Computed values

We ran DFT (r2SCAN) on TiCoAl5 in No. 123 and found that its lowest zone-centre optic mode frequency (negative when imaginary) is 200.7 cm⁻¹.
When alpha-beryllium monoxide (strained +5.4% in shear between [0001] and [1-100]) is calculated with DFT (PBEsol), the lowest zone-centre optic mode frequency (negative when imaginary) is 321.4 cm⁻¹, the κ_l,avg (300 K) is 339.1 W m-1 K-1, the basal-plane (⊥ c) lattice thermal conductivity at T = 300 K is 344.3 W m-1 K-1, the lattice thermal conductivity in the c direction at 300 K is 328.9 W m-1 K-1 and the mean phonon thermal conductivity κ_ph at 300 K, excluding phonon-isotope scattering is 346.0 W m-1 K-1. Experiment gives unstrained BeO (P63mc) a thermal conductivity of 370 W/(m K) (300 K) and a thermal conductivity of 2.2 W/(cm K), or 220 W/(m K) (ceramic, 99.5% BeO). Experiment gives unstrained BeO (bromellite, P63mc) a thermal conductivity of 370 W/(m K) (in the basal plane).
When MgCu2SbS4 in No. 121 is calculated with DFT (PBEsol), the lowest zone-centre optic mode frequency (negative when imaginary) is 64.58 cm⁻¹.
We ran DFT (r2SCAN) on Ga3AlPAs3 in No. 156 (biaxial ε_∥ = -1%, (0001) plane) and found that its lowest zone-centre optic mode frequency (negative when imaginary) is 52.84 cm⁻¹.
We ran BEEF-vdW on SiC in P3m1 (+3% biaxial strain in the (11-20) plane) and found that its lowest zone-centre optic mode frequency (negative when imaginary) is 162.8 cm⁻¹.
We ran DFT (r2SCAN) on TaBiO5 in No. 15 (constrained to the VBiO5 lattice) and found that its lowest zone-centre optic mode frequency (negative when imaginary) is -44.85 cm⁻¹, its relative permittivity ε_r (electronic contribution, averaged over directions) is 4.046 and its direction-averaged n(0) is 2.011.
We ran SOGGA11 on ZnHgSe2 in No. 156 and found that its lowest zone-centre optic mode frequency (negative when imaginary) is 26.79 cm⁻¹.
When Co2HfSi2 in I4/mmm (+2.4% shear strain between [100] and [001]) is calculated with hybrid DFT (HSE06), the lowest zone-centre optic mode frequency (negative when imaginary) is 136.1 cm⁻¹.
When BiAlPAs in No. 160 is calculated with DFT (r2SCAN), the lowest zone-centre optic mode frequency (negative when imaginary) is -29.51 cm⁻¹.
When MgIrZn2 in No. 139 is calculated with PET-MAD-S 1.6 (machine-learned potential), the lowest zone-centre optic mode frequency (negative when imaginary) is 124.7 cm⁻¹.
When KNa2VO4 in No. 121 (7.5 GPa) is calculated with LDA+U, the lowest zone-centre optic mode frequency (negative when imaginary) is 148.3 cm⁻¹.
We ran HSE12 on MgTiZn2 in No. 225 and found that its lowest zone-centre optic mode frequency (negative when imaginary) is 143.3 cm⁻¹.
When CdZn3Se4 in No. 115 (biaxial ε_∥ = +0.75%, (110) plane) is calculated with Stillinger-Weber (force field), the lowest zone-centre optic mode frequency (negative when imaginary) is 62.81 cm⁻¹.
We ran hybrid DFT (HSE06) on V2Mn in No. 139 and found that its lowest zone-centre optic mode frequency (negative when imaginary) is 251.5 cm⁻¹.
We ran DFT (PBEsol) on K2CaCdSb2 in No. 115 (ε_[100] = +1.2%, uniaxial) and found that its lowest zone-centre optic mode frequency (negative when imaginary) is 70.47 cm⁻¹.
We ran DFT (r2SCAN) on NaCuHgSnSe4 in No. 82 (biaxial ε_∥ = +2.4%, (110) plane) and found that its lowest zone-centre optic mode frequency (negative when imaginary) is 32.16 cm⁻¹.